First-principles data

| Compound | Space group | Method | Shear modulus [GPa] | Young's modulus [GPa] | measured |
|---|---|---|---|---|---|
| Fe2MoO6 | Pbcn | r2SCAN+U | 58 | 159 | - |
| Zr2TaN3 | P63/mmc | r²SCAN | 169.9 | 427 | - |
| Ge3N4 | P31c | r²SCAN | 99 | 253 | Ge3N4 (Fd-3m): shear modulus = 188 GPa (laser ultrasonics) |
| Y2MgZrO6 | R3 | r²SCAN | 69 | 179 | - |
| BeMnF6 | Cc | r2SCAN+U | 29 | 61 | - |
| Cu2O(O2) | P2/c | r2SCAN+U | 50 | 131 | - |
| Tm3ScV4Ge4 | P4mm | r²SCAN | 64 | 156 | - |
| K3MnGa2O6(OH)4 | P1 | r²SCAN | 8 | 23 | - |